DFT results

At the PET-OMat-S (machine-learned potential) level, Nb2Co3Ru [R-3m] shows a formation energy of -0.13 eV per atom.
At the DFT-PBEsol level, Ir₄CaSr₂Ba [Pm, #6] (1 + 1 superlattice) shows a computed band gap of 0.00 eV.
According to HISS, a two-dimensional crystal of ZnPbSeTe has a computed smallest direct gap of 2.145 eV.
At the SevenNet-0 (machine-learned potential) level, Ga₂Pt₂Y [P4/nmm, #129] shows a bulk modulus of 121 GPa.
At the GLLB-SC level, B4 MgS shows a hole mass (harmonic mean over directions) of 0.846 m_e.
According to r2SCAN-L, W₃Mo₃Ge₂ [R-3, #148] (2 + 2 superlattice) has a density of states within about 0.4 eV of the Fermi level of 0.484 states/eV per atom.
At the PET-MAD-S 1.6 (machine-learned potential) level, Zr₂Hf₂CN₂ [I-4m2, #119] (1 + 1 superlattice) shows a formation energy of -1.49 eV per atom.
At the DFT-HSE06 level, rock salt TaC shows a volume of 11.0 Å³ per atom. Experiment gives it a volume of 11.04 Å³/atom (diffraction).
According to DFT-r2SCAN, TaCo2 [Fd-3m] has a density of states within about 0.4 eV of the Fermi level of 1.001 states/eV per atom, a spin polarisation near the Fermi level of 5.70 % and a largest spin moment on one atom of 1.503 μB.
According to DFT-r2SCAN, CoCr₃Ta₂ [R-3m, #166] (remark: doubtful) has a magnetic moment of 0.48 μB per atom.
According to SevenNet-0 (machine-learned potential), Y8ON [C2] (1 + 1 superlattice) has a highest zone-centre vibration of the computed cell of 487.4 cm⁻¹.
At the DFT-PBEsol level, Ag₂BaAs₂ [I4/mmm, #139] shows a volume of 22.5 Å³ per atom. Experimentally, it has a volume of 23.02 Å³/atom (295 K, diffraction).
According to DFT-PBEsol, Sn₃InAlSr₂ [C2/m, #12] (2 + 2 superlattice) has a volume of 28.0 Å³ per atom.
At the DFT-r2SCAN level, Pd₈Co₂PtFe [Pm, #6] shows a density of states within about 0.4 eV of the Fermi level of 0.837 states/eV per atom, a spin polarisation near the Fermi level of -43.06 % and a largest spin moment on one atom of 3.512 μB.
According to PET-MAD-S 1.6 (machine-learned potential), Nb4Se3S3 [Pm] (1 + 1 superlattice) has a formation energy of -1.14 eV per atom.
At the r2SCAN-L level, hexagonal beta-CuCNS shows a hole mass (harmonic mean over directions) of 0.838 m_e.
According to HISS, L12 SnPd₃ has a computed band gap of 0.00 eV.
At the TPSS level, InAlK₂Sb₂ [P2/m, #10] (2 + 2 superlattice) shows a computed band gap of 0.38 eV.
At the MACE-MPA-0 (machine-learned potential) level, Al₃Ni₂CoRu₂ [R3m, #160] shows a formation energy of -0.44 eV per atom.
At the rMS-RPBEl level, TaSeS [Cm] (remark: doubtful: it includes the strain energy of another functional's geometry) shows a formation energy of -0.78 eV per atom.
According to DFT-r2SCAN, orthorhombic IrV has a lattice constant a of 5.743 Å, a lattice constant b of 6.728 Å, a lattice constant c of 2.810 Å, a density of 14.87 g/cm³, a mean distance to the nearest neighbour of 2.484 Å and a mean distance from Ir to its 13 nearest neighbours of 2.731 Å. Measurements on IrV (Cmmm) find a = 5.791, b = 6.756, c = 2.796 Å (diffraction, on the paper's own axes).
At the PBEsol+DMFT level, NiPtAl4 [P4/mmm] (1 + 1 superlattice) shows a largest lasting moment of a d shell in the paramagnet of 0.017 μB, a largest instantaneous moment of a d shell of 0.933 μB and a mass enhancement of the quasiparticles of 1.030.
At the MACE-MPA-0 (machine-learned potential) level, KSbSTe [P2₁/m, #11] shows an elastic Debye temperature of 173.2 K.
At the DFT-r2SCAN level, SnAg₃ [Imm2, #44] shows a formation energy of 0.06 eV per atom. In experiments on SnAg3 (Pmmn), the formation enthalpy is -0.0486 eV per atom (extrapolated from measurements at 327 to 427 K, at 298 K, by electromotive force measurements).